Calculated properties

In the lab, NpN (Fm-3m) shows a saturation moment per atom of 0.7 μB (NaCl type, extrapolated to 0 K). Calculations on NaCl-type neptunium nitride with DFT (LDA) yield a magnetization M of 1.28 μB per atom.
Calculations on CaCuFeGe2 (I-4m2) (+1.2% biaxial strain in the (001) plane) with DFT (r2SCAN) (remark: not the ground state) yield a magnetization M of 0.55 μB per atom.
Calculations on Fe2Co4Pd (R3m, rhombohedral) with DFT (PBEsol) yield a magnetization M of 1.71 μB per atom.
Calculations on Cs2RuCl5Br (I4mm, tetragonal) with DFT (r2SCAN) yield a magnetization M of 0.22 μB per atom.
Calculations on MnGe4S5 (I4, tetragonal) (spins ferromagnetic) with SCAN+rVV10 yield a magnetization M of 0.50 μB per atom.
With DFT (PBEsol), we obtain for Sc5Co4Ge (P4/mmm, tetragonal) a magnetization M of 0.13 μB per atom.
With r2SCAN+SOC, we obtain for Cs2CrBr6 (Fm-3m, cubic) a magnetization M of 0.28 μB per atom.
Calculations on VFeCoNi (Pmmm, orthorhombic) with DFT (LDA) yield a magnetization M of 0.38 μB per atom.
Calculations on wolframite-type nickel molybdate (-1% biaxial strain in the (001) plane) with hybrid DFT (HSE06) yield a magnetization M of 0.33 μB per atom.
With DFT (r2SCAN), we obtain for MnRu2PtNi4 (P4/mmm, tetragonal) a magnetization M of 1.34 μB per atom.
Calculations on Cr2Co3Ir3 (Fmmm, orthorhombic) (+0.75% uniaxial strain along [100]) with DFT (PBEsol) (remark: doubtful) yield a magnetization M of 0.13 μB per atom.
With WC, we obtain for CsCl-type CoSi (Pm-3m) a magnetization M of 0.26 μB per atom.
Calculations on TiCo7 (Fm-3m, cubic) (-2.25% biaxial strain in the (001) plane) with DFT (r2SCAN) (remark: doubtful) yield a magnetization M of 1.29 μB per atom.
Calculations on Na2MnSiSe4 (P-4) with TASK yield a magnetization M of 0.00 μB per atom.
With SOGGA11, we obtain for Mn2Pt3Au3 (Pmmm, orthorhombic) a magnetization M of 1.15 μB per atom.
Calculations on Cr5Au3 (P4/mmm) with DFT (PBEsol) (remark: doubtful) yield a magnetization M of 0.48 μB per atom.
With r2SCAN+SOC, we obtain for CrIr3 (Pm-3m, cubic) (+1.5% uniaxial strain along [111]) a magnetization M of 0.35 μB per atom.
With HSE06+D3, we obtain for OsCl4 (osmium tetrachloride) (Cmmm, orthorhombic) (+2% biaxial strain in the (001) plane, other dimensions held) a magnetization M of 0.00 μB per atom.
With DFT (r2SCAN), we obtain for ordered MnRu2Sb0.25As0.75 (Pm-3m, cubic) (-2.25% uniaxial strain along [001]) a magnetization M of 1.00 μB per atom.
In experiments on GdTiO3 (Pnma), the net moment is 1.2 μB/atom (by magnetometry, on a single crystal). With DFT (r2SCAN), we obtain for GdTiO3 (P63/mmc, hexagonal) a magnetization M of 1.44 μB per atom.
Calculations on FeBiO4 (I41/a, tetragonal) (at 6 GPa) with vdW-DF-cx yield a magnetization M of 0.50 μB per atom.
With DFT (r2SCAN), we obtain for Zn7CuO8 (P4/mmm, tetragonal) (-1% biaxial strain in the (110) plane) a magnetization M of 0.06 μB per atom.
Calculations on TiSn2VSe3S5 (Pm, monoclinic) with DFT (LDA) yield a magnetization M of 0.08 μB per atom.
With DFT (r2SCAN), we obtain for UNi4In (F-43m) a magnetization M of 0.30 μB per atom.
With DFT (r2SCAN), we obtain for Ba2Co3P3 (Immm, orthorhombic) a magnetization M of 0.46 μB per atom.
Calculations on KTlInTiCl6 (R3, rhombohedral) (-1% biaxial strain in the (11-20) plane) with hybrid DFT (HSE06) yield a magnetization M of 0.10 μB per atom.
Calculations on HfTaNb2Ni4Si8 (I4mm, tetragonal) (spins ferromagnetic) with DFT (r2SCAN) yield a magnetization M of 0.15 μB per atom.
Calculations on TlNiAlF6 (P312, trigonal) (+2.4% biaxial strain in the (0001) plane) with hybrid DFT (HSE06) yield a magnetization M of 0.22 μB per atom.
With TM, we obtain for MoNi7 (Fm-3m, cubic) a magnetization M of 0.24 μB per atom.
With DFT (r2SCAN), we obtain for Ta5VAg2 (P-4m2) a magnetization M of 0.27 μB per atom.
With DFT (r2SCAN), we obtain for ScBi3Ru2O9 (C2/m, monoclinic) (at 5 GPa) a magnetization M of 0.15 μB per atom.
Calculations on Ag2Co2TeO6 (C2/m, monoclinic) with DFT (PBEsol) yield a magnetization M of 0.55 μB per atom.